Task: estimate the EAM (force field) result for Ta5W4Mo [#123] (-3% [110] uniaxial strain).
Answer: energy relative to the unstrained cell 12.94 meV/atom and uniaxial stress, positive in tension -8.065 GPa

Task: estimate the PBEsol+SOC result for CoRh [#164].
Answer: density of states within about 0.2 eV of the Fermi level 1.300 states/eV per atom, largest spin moment on one atom 1.705 μB and largest orbital moment on one atom, in size 0.086 μB

Task: estimate the PBEsol result for TiV2NiSi2 [R-3m] (-4.5% biaxial strain in the (0001) plane).
Answer: energy relative to the unstrained cell 25.97 meV/atom and mean in-plane stress, positive in tension -4.971 GPa

Q: What does PET-OMat-S (machine-learned potential) give for Sc2Co2Al [#71]?
A: The shear modulus (Hill average) is 41.28 GPa, the Young's modulus (Hill average) is 110.5 GPa, the Poisson's ratio (Hill average) is 0.338, the longitudinal speed of sound in a polycrystal is 5.879 km/s, the transverse speed of sound in a polycrystal is 2.907 km/s and the elastic Debye temperature is 385.9 K.

Task: estimate the vdW-DF-cx+U result for KGdTe2 [R-3m].
Answer: net magnetic moment 1.75 μB/atom

Q: What does HSE06 give for coesite (SiO2) [C2/c] (-2% biaxial strain in the (100) plane)?
A: The calculated smallest direct gap is 8.059 eV and the median energy of the optical transitions is 15.65 eV.
As measured, unstrained SiO2 (P42/mnm) has an optical gap of 8.75 eV (single crystal, 290 K, optical absorption threshold).

Q: What does rev-vdW-DF2 give for VPtTe4 [P2/m]?
A: The calculated band gap is 0.00 eV.

Q: What does r²SCAN give for Mg2PbH6 [#162]?
A: The elastic constant C13 is 29.06 GPa, the elastic constant C33 is 54.67 GPa, the elastic constant C44 is 31.00 GPa, the Poisson's ratio (Hill average) is 0.274, the longitudinal speed of sound in a polycrystal is 4.377 km/s and the transverse speed of sound in a polycrystal is 2.441 km/s.